DFT results

tetragonal Hf₂Cu₂GeSiAs₂ (P4̄m2, tetragonal)
functional: r2SCAN
E_form: -0.57 eV atom⁻¹

monoclinic Mo₂WVSe₅Te₃ (Pm, monoclinic), at 6 GPa
functional: rev-vdW-DF2
calculated bandgap: 0.00 eV

Hg3Be2Te5 (R-3m)
functional: PBEsol
density ρ: 8.792 g cm⁻³
mean nearest-neighbour distance: 2.794 Å
unit-cell parameter a: 3.954 Å
length of lattice vector c: 52.64 Å
mean Be-site bond distance (CN = 6): 2.676 Å

monoclinic C₁₄H₈N₂ (P2₁, monoclinic), at 3 GPa
functional: DD-r²SCANH
remark: doubtful: this method may have relaxed the cell to another structure than the given one
calculated bandgap: 3.88 eV

tetragonal Ba₂Mo₂CO₅ (P4/mmm, tetragonal)
functional: r2SCAN
cell volume per atom: 13.4 A^3/atom

monoclinic C₁₀H₁₆N₂O₃Te₄ (C2/c, monoclinic)
functional: r²SCAN+D3(BJ)
density ρ: 2.655 g cm⁻³
mean nearest-neighbour distance: 1.240 Å
unit-cell parameter a: 26.77 Å
lattice constant b: 4.314 Å
length of lattice vector c: 16.14 Å
interaxial angle β in the conventional cell: 104.0 °

Fe4CoPd3 (P4/mmm)
functional: PBEsol
cell volume per atom: 12.7 A^3/atom

tetragonal Ta₅W₄Mo (P4/mmm, tetragonal), +3% strain along [110], no Poisson relaxation
functional: optB88-vdW
DOS within ~0.2 eV of EF: 0.697 states/eV per atom

trigonal TiMoTaC₃ (P3m1, trigonal), at 8 GPa
functional: HSE06
DOS within ~0.2 eV of EF: 0.247 states/eV per atom

tetragonal BaAl₂ZrO₆ (I4̄2m, tetragonal)
functional: PBEsol
hole eff. mass (directional harmonic avg.): 0.984 m_e

rhombohedral BaGa₂B₂O₇ (R32, rhombohedral)
functional: PBEsol
electron effective mass m*: 0.57 m_e

Sr4Ga6O12S (I-43m), +1.5% biaxial strain in the (001) plane
functional: HSE06
calculated bandgap: 3.72 eV

trigonal Pt₂Ni₃In₄ (P3m1, trigonal)
functional: r²SCAN+rVV10
E_form: -0.27 eV atom⁻¹

trigonal CoAg₃C₆N₆ (P3̄1m, trigonal)
functional: PBEsol
E_form: 0.42 eV atom⁻¹

triclinic C₂₀H₂₀F₆O₄PS₁₂ (P1̄, triclinic), at 0.5 GPa
functional: r²SCAN+D3(BJ)
unit-cell parameter a: 5.577 Å
lattice constant b: 8.749 Å
density ρ: 1.990 g cm⁻³
mean nearest-neighbour distance: 1.325 Å
distance from oxygen to the closest atom in its first coordination shell: 1.392 Å
longest O–neighbour distance in the first coordination sphere: 1.440 Å
experiment: C20H20F6O4PS12 (P-1): a = 5.781, b = 9.22, c = 15.784 Å (single crystal, 293 K, single-crystal X-ray diffraction, on the paper's own axes)

tetragonal Hf₈V (I4/mmm, tetragonal)
functional: r²SCAN-L
remark: doubtful: it includes the strain energy of another functional's geometry
E_form: 0.22 eV atom⁻¹

trigonal TiNbSnS₆ (P3̄1c, trigonal), lattice fixed to that of HfNbSnS₆
functional: HSE06+D3(BJ)
remark: doubtful: the average over energy may be far from the value at the Fermi level itself, and can even change the other way
DOS within ~0.4 eV of EF: 0.172 states/eV per atom

monoclinic Ba₂LaIrO₆ (C2/m, monoclinic), ε_biax = +1% in the (001) plane, all other strains zero
functional: CHGNet 0.3.0 (machine-learned potential)
energy difference ΔE with respect to the unstrained lattice: 1.732 meV per atom
mean in-plane stress σ∥ (positive = tensile): 1.998 GPa

calcite-type InBO₃
functional: PET-OMat-S (machine-learned potential)
cell volume per atom: 10.9 A^3/atom
experiment: volume = 10.36 Å³/atom (296 K, diffraction)

rhombohedral NbMoS₂Se₂ (R3m, rhombohedral), at 3 GPa
functional: rev-vdW-DF2
DOS within ~0.2 eV of EF: 0.479 states/eV per atom

triclinic K₂CaTiSe₄ (P1̄, triclinic), ordered P2/m structure
functional: PET-OMat-S (machine-learned potential)
cell volume per atom: 27.4 A^3/atom

MgZn5O6 (C222), -0.8% biaxial strain in the (010) plane
functional: r2SCAN
remark: doubtful: the pseudopotential, basis or grid may have caused an error
electron effective mass m*: 0.23 m_e

cubic Ti₅Ru₃ (Im3̄m, cubic)
functional: r2SCAN
density ρ: 7.516 g cm⁻³
mean nearest-neighbour distance: 2.690 Å
unit-cell parameter a: 6.212 Å
mean Ru-site bond distance (CN = 8): 2.690 Å

monoclinic TiTa₃C₄ (C2/m, monoclinic)
functional: PBEsol
cell volume per atom: 10.7 A^3/atom